DFT results

| Compound | Space group | Case | Functional | Remark | Result | expt. |
|---|---|---|---|---|---|---|
| monoclinic AuCu₃Sn₄ | C2/m, no. 12 | - | DFT (PBE) | - | mean density of states in a window of roughly ±0.2 eV centred on E_F 0.315 states/eV per atom | - |
| tetragonal Co₂Cu | I4/mcm, no. 140 | - | WC | - | mean density of states in a window of roughly ±0.2 eV centred on E_F 1.099 states/eV per atom; spin polarization near the Fermi level -69.47 %; largest atomic spin magnetic moment 1.671 Bohr magnetons | - |
| orthorhombic barium ferroniobate (Ba₂FeNbO₆) | Amm2, no. 38 | +1.6% (001) biaxial strain | DFT (PBE) | - | mean density of states in a window of roughly ±0.2 eV centred on E_F 0.228 states/eV per atom; spin polarization near the Fermi level -58.50 %; largest atomic spin magnetic moment 3.588 Bohr magnetons; ΔE vs. the undeformed cell 4.438 meV/atom; half-trace of the in-plane stress tensor (compression negative) 3.502 GPa | - |
| tetragonal TbRhSi₃ | I4mm, no. 107 | +1.5% (001) biaxial strain | DFT (PBE) | - | mean density of states in a window of roughly ±0.2 eV centred on E_F 1.083 states/eV per atom; spin polarization near the Fermi level -71.59 %; largest atomic spin magnetic moment 5.676 Bohr magnetons; ΔE vs. the undeformed cell 4.125 meV/atom; half-trace of the in-plane stress tensor (compression negative) 2.619 GPa | - |
| Ni3Si | Pm-3m | -1% biaxial strain in the (001) plane | DFT (PBEsol) | doubtful | mean density of states in a window of roughly ±0.2 eV centred on E_F 0.444 states/eV per atom | - |
| TaW2Mo2 | I4/mmm | - | DFT (r2SCAN) | - | mean density of states in a window of roughly ±0.2 eV centred on E_F 0.332 states/eV per atom | - |
| monoclinic Ti₂Ni₂GeSi₃ | Pm, no. 6 | -1% axial strain in the [100] direction | DFT (PBE) | - | mean density of states in a window of roughly ±0.2 eV centred on E_F 0.626 states/eV per atom; ΔE vs. the undeformed cell 0.818 meV/atom; uniaxial stress (+ tensile, − compressive) -1.577 GPa | - |
| tetragonal RuCo₂Pt₃Ni₂ | P4mm, no. 99 | - | DFT (PBE) | - | mean density of states in a window of roughly ±0.2 eV centred on E_F 1.204 states/eV per atom; spin polarization near the Fermi level -35.87 %; largest atomic spin magnetic moment 1.872 Bohr magnetons | - |
| WTiCN | R3m | - | DFT (PBEsol) | - | mean density of states in a window of roughly ±0.2 eV centred on E_F 0.335 states/eV per atom; mean Fermi velocity ⟨v_F⟩ 6.371 10⁵ m/s | - |
| delta-AuSn | P6₃/mmc, no. 194 | - | DFT-LDA | - | mean density of states in a window of roughly ±0.2 eV centred on E_F 0.312 states/eV per atom; mean Fermi velocity ⟨v_F⟩ 11.45 10⁵ m/s | - |
| tetragonal CaPbRu₂O₆ | P4/mmm, no. 123 | - | DFT (r2SCAN) | - | mean density of states in a window of roughly ±0.2 eV centred on E_F 0.242 states/eV per atom; spin polarization near the Fermi level -66.34 %; largest atomic spin magnetic moment 1.477 Bohr magnetons | - |
| L12 Fe₃Pt | Pm-3m, no. 221 | - | RPBE | - | mean density of states in a window of roughly ±0.2 eV centred on E_F 1.095 states/eV per atom; spin polarization near the Fermi level -73.87 %; largest atomic spin magnetic moment 2.789 Bohr magnetons | ordered moment = 2.7 μB (ordered fcc, for Fe) |
| orthorhombic YGa₃N₄ | Cmmm, no. 65 | in the unit cell of YSc₃N₄ | DFT (PBE) | doubtful | mean density of states in a window of roughly ±0.2 eV centred on E_F 0.107 states/eV per atom | - |
| cubic elemental gallium (Ga) | I-43d, no. 220 | +0.5% (111) biaxial strain | DFT (r2SCAN) | - | mean density of states in a window of roughly ±0.2 eV centred on E_F 0.369 states/eV per atom; ΔE vs. the undeformed cell -0.226 meV/atom; half-trace of the in-plane stress tensor (compression negative) 0.094 GPa | - |
| hexagonal MoReTe₄ | P-6m2, no. 187 | - | DFT (PBE) | - | mean density of states in a window of roughly ±0.2 eV centred on E_F 0.644 states/eV per atom; largest atomic spin magnetic moment 0.053 Bohr magnetons; spin polarization near the Fermi level 27.83 % | - |
| 1T-platinum(IV) selenide | P-3m1, no. 164 | at 0.5 GPa | PBE+D3(BJ) | - | mean density of states in a window of roughly ±0.2 eV centred on E_F 0.242 states/eV per atom; mean Fermi velocity ⟨v_F⟩ 4.741 10⁵ m/s; unscreened plasma energy averaged over polarisation directions 3.015 eV; ab-plane unscreened plasma frequency 3.177 eV; c-axis unscreened plasma energy 2.661 eV; ρ_0λ averaged over transport directions 27.66 10⁻¹⁶ Ω m² | PtSe2 (P-3m1): plasma energy = 1.09 eV (in the basal plane, at 10 K, from infrared reflectivity, on a single crystal); PtSe2 (P-3m1) at ambient pressure: plasma energy = 1.09 eV (in the basal plane, 10 K, Drude-Lorentz fit to infrared conductivity) |
| monoclinic PtReS₄ | P2/m, no. 10 | - | r2SCAN+rVV10 | - | mean density of states in a window of roughly ±0.2 eV centred on E_F 0.514 states/eV per atom | - |
| monoclinic Ru₃NiGeSi₃ | Pm, no. 6 | in the unit cell of Pt₃NiGeSi₃ | optB88-vdW | - | mean density of states in a window of roughly ±0.2 eV centred on E_F 0.799 states/eV per atom | - |
| cubic BaFeO₃ | - | - | WC+SOC | - | mean density of states in a window of roughly ±0.2 eV centred on E_F 0.230 states/eV per atom; largest atomic spin magnetic moment 2.739 Bohr magnetons | - |
| monoclinic CoBi₂FeO₆ | C2/m, no. 12 | - | DFT (PBEsol) | - | mean density of states in a window of roughly ±0.2 eV centred on E_F 0.586 states/eV per atom; spin polarization near the Fermi level -70.98 % | - |
| monoclinic Si₅C₄Ge | Cm, no. 8 | +1% [100] uniaxial strain, lateral dimensions fixed | PBE+D3 | - | mean density of states in a window of roughly ±0.2 eV centred on E_F 0.108 states/eV per atom | - |
| B2 NbRu | Pm-3m | - | DFT (PBEsol) | - | mean density of states in a window of roughly ±0.2 eV centred on E_F 1.550 states/eV per atom; mean Fermi velocity ⟨v_F⟩ 3.414 10⁵ m/s | - |
| tetragonal ScTa | P4/mmm, no. 123 | - | DFT-LDA | - | mean density of states in a window of roughly ±0.2 eV centred on E_F 1.311 states/eV per atom | - |
| trigonal HfZrCl₆ | P312, no. 149 | at 1.5 GPa | PBE+D3(BJ) | - | mean density of states in a window of roughly ±0.2 eV centred on E_F 0.784 states/eV per atom | - |
| Pt4GeSi3 | Pm | +1% biaxial strain in the (001) plane, other dimensions held | DFT (PBE) | - | mean density of states in a window of roughly ±0.2 eV centred on E_F 0.254 states/eV per atom; ΔE vs. the undeformed cell 3.404 meV/atom; half-trace of the in-plane stress tensor (compression negative) 3.384 GPa | - |
| tetragonal Sr₂FeTaO₆ | P4/mmm, no. 123 | -0.8% axial strain in the [100] direction | DFT (r2SCAN) | - | mean density of states in a window of roughly ±0.2 eV centred on E_F 0.146 states/eV per atom; spin polarization near the Fermi level -68.05 %; largest atomic spin magnetic moment 4.003 Bohr magnetons; ΔE vs. the undeformed cell 0.892 meV/atom; uniaxial stress (+ tensile, − compressive) -2.667 GPa | - |
| cubic Sr₂MgIrO₆ | Fm-3m, no. 225 | under biaxial strain of +2% in the (111) plane, other dimensions fixed | DFT (PBE) | - | mean density of states in a window of roughly ±0.2 eV centred on E_F 0.716 states/eV per atom; ΔE vs. the undeformed cell 8.631 meV/atom; half-trace of the in-plane stress tensor (compression negative) 5.532 GPa | - |
| SrSnBi2 | I4/mmm | +0.8% uniaxial strain along [110] | BLYP | doubtful: it relaxed to a cell whose proportions differ from the given one's by over 8% | mean density of states in a window of roughly ±0.2 eV centred on E_F 0.436 states/eV per atom; ΔE vs. the undeformed cell 0.179 meV/atom; uniaxial stress (+ tensile, − compressive) 0.212 GPa | - |
| tetragonal TiNbN₂ | P4/mmm, no. 123 | - | DFT (PBEsol) | - | mean density of states in a window of roughly ±0.2 eV centred on E_F 0.465 states/eV per atom; mean Fermi velocity ⟨v_F⟩ 7.817 10⁵ m/s | - |
| NiAs-type MoN | P63/mmc | - | DFT (PBE) | - | mean density of states in a window of roughly ±0.2 eV centred on E_F 0.475 states/eV per atom; mean Fermi velocity ⟨v_F⟩ 6.848 10⁵ m/s | - |
| rhombohedral Mg₅In | R32, no. 155 | - | PW91 | doubtful | mean density of states in a window of roughly ±0.2 eV centred on E_F 0.427 states/eV per atom | - |
| hexagonal CaHgAs | P6₃/mmc, no. 194 | - | DFT-LDA | doubtful | mean density of states in a window of roughly ±0.2 eV centred on E_F 0.358 states/eV per atom | - |